Within HSE06, ZnIr2S4 in Fd-3m is found to have a computed VBM–CBM gap of 2.13 eV. BiTaO$_{4}$ (bismuth tantalate) in P2/c was studied in r2SCAN, where its highest hole effective mass in any crystal direction equals 2.41 mₑ, its splitting between the top two valence bands at the VBM equals 0.98 eV, its closest approach in energy of the next band to the lowest conduction band in the vicinity of the CBM equals 0.34 eV and its minimum splitting between the top two valence bands near the VBM equals 0.73 eV. As measured, NaAlMo2O8 (monoclinic, C2/c) has a density of 3.638 g/cm³ (theoretical density from crystal structure). NaAlMo2O8 in P-3m1 was studied in r2SCAN, where its crystallographic density D$_{x}$ equals 3.68 g/cm^3, its energy above the convex hull of competing phases equals 7 meV atom⁻¹ and its cohesion energy equals 5.62 eV/atom. BiSb(AsO$_{4}$)$_{2}$ in Pm was studied in r2SCAN, where its maximum phonon frequency ω$_{max}$ at the Gamma point (no NAC) equals 920 cm⁻¹, its position of the strongest Raman peak between 700 and 1400 cm⁻¹ equals 810 cm⁻¹, its Raman scattering efficiency of the strongest peak in the 700–1400 cm⁻¹ range equals 84.8 10⁻⁹ per cm and steradian, its total Raman efficiency S$_{tot}$ in the 700–1400 cm⁻¹ window without LO lines equals 350.4 10⁻⁹ per cm and steradian and its fraction of the full spectrum's integrated Raman intensity due to the strongest line from 700 to 1400 cm⁻¹ equals 6 %. BaAlSiH in P3m1 was studied in r²SCAN with independent particles and r²SCAN's gap, where absorption reaches 1 per μm (remark: by direct transitions alone, 0.43 eV above the indirect gap), where its photon energy at which the absorption coefficient reaches 1 μm⁻¹ equals 1.39 eV. Within r²SCAN, at 300 K with vibrations, NaPd2In in I4/mmm is found to have a phonon-corrected volume V at room temperature from the r2SCAN meta-GGA of 17.39 Å3/atom. Within a learned potential, Reuss's bound at 300 K, on a structure that the potential relaxed and DFT didn't, Rh$_{3}$In$_{3}$Ge$_{4}$ in Im$\bar{3}$m is found to have a Reuss bulk modulus at room temperature from a machine-learning interatomic potential of 116.7 GPa. As measured, Ru3Sn7 (Im-3m) has a bulk modulus of 118.1 GPa (powder, synchrotron X-ray diffraction in a diamond anvil cell below 8 GPa). Ru$_{3}$Sn$_{7}$ in Im$\bar{3}$m was studied in PBEsol, Reuss's bound at 300 K, where its PBEsol-calculated K$_{Reuss}$ at room temperature equals 118.2 GPa. Zr$_{3}$B$_{2}$N$_{2}$ in R$\bar{3}$m was studied in PBEsol, where its line resistivity at 8 nm linewidth and 300 K (square cross-section) equals 26.0 μΩ cm. LaIn2 in Imma was studied in anisotropic Eliashberg theory in PBEsol, where its anisotropic Eliashberg T$_{c}$ equals 0.4 K. Sc2TiIrPt2 in P4mm was studied in PBEsol, where its heat of formation equals -1.03 eV/atom. Dy$_{3}$WO$_{6}$(BO$_{3}$) in P6$_{3}$ was studied in r2SCAN, where its crystallographic density D$_{x}$ equals 8.33 g/cm^3 and its energy above the convex hull of competing phases equals 4 meV atom⁻¹. AgBrCl in C2/m was studied in r²SCAN+rVV10, where its heat of formation equals -0.39 eV/atom. Within r2SCAN, K6Cu2SnAs4 in I222 is found to have a heat of formation of -0.42 eV/atom. KMgPO$_{4}$ (potassium magnesium phosphate) in Pna2$_{1}$ was studied in r²SCAN+rVV10, where its lowest optical phonon frequency at Γ equals 65 cm⁻¹ and its max. Gamma-point phonon frequency (incl. LO/TO splitting) equals 1164 cm⁻¹. AgGe$_{2}$SbTe$_{4}$ in R$\bar{3}$m was studied in r²SCAN+rVV10, where its computed E$_{g}$^dir equals 0.54 eV.